At the r2SCAN+U level, CoCu<sub>8</sub>O<sub>16</sub>Sr<sub>7</sub> (P1, no. 1) shows a max. atomic moment of 2.59 Bohr magnetons, a magnetization of 0.00 T and an energy of the lowest non-ferromagnetic order relative to the ferromagnetic state of -47 meV per magnetic atom.
According to r2SCAN, C<sub>16</sub>MoO<sub>48</sub>Ti<sub>7</sub> (P-1, no. 2) (remark: the magnetic order is undecided) has a max. atomic moment of 1.02 Bohr magnetons, a magnetization of 0.03 T and an energy of the lowest non-ferromagnetic order relative to the ferromagnetic state of 0.0 meV per magnetic atom.
At the r2SCAN+rVV10 level, Hg8Cd3RhTe8S4 (Cm) shows a max. atomic moment of 0.45 Bohr magnetons, a magnetization of 0.00 T and an energy of the lowest non-ferromagnetic order relative to the ferromagnetic state of -7 meV per magnetic atom.
According to r2SCAN, AuSi29N40 (P1) (remark: the magnetic order is undecided) has a max. atomic moment of 0.25 Bohr magnetons, a magnetization of 0.02 T and an energy of the lowest non-ferromagnetic order relative to the ferromagnetic state of 0.0 meV per magnetic atom.
As measured, FeGe2 (I4/mcm) has an ordered moment of 1 μB (for Fe, 4.2 K, approximate). According to r2SCAN, CuAl2-type FeGe<sub>2</sub> has a max. atomic moment of 2.08 Bohr magnetons, a magnetization of 0.00 T, a magnitude of the spin polarization at the Fermi level of 0.00 % and an energy of the lowest non-ferromagnetic order relative to the ferromagnetic state of -68 meV per magnetic atom.
At the r2SCAN level, AgY<sub>2</sub> (I4/mmm, no. 139) shows a max. atomic moment of 0.22 Bohr magnetons, a magnetization of 0.00 T, a magnitude of the spin polarization at the Fermi level of 0.00 % and an energy of the lowest non-ferromagnetic order relative to the ferromagnetic state of -5 meV per magnetic atom.
When As2CoO6 (P-31m) is measured, the ordered moment is 2.66 μB (for Co, low-temperature neutron powder diffraction). According to r2SCANh, As<sub>2</sub>CoO<sub>6</sub> (P-31m, no. 162) has a max. atomic moment of 2.67 Bohr magnetons, a magnetization of 0.00 T and an energy of the lowest non-ferromagnetic order relative to the ferromagnetic state of -8 meV per magnetic atom.
According to r2SCAN, CoMn<sub>8</sub> (I4/mmm, no. 139) has a max. atomic moment of 3.82 Bohr magnetons, a magnetization of 0.00 T and a magnitude of the spin polarization at the Fermi level of 0.00 %.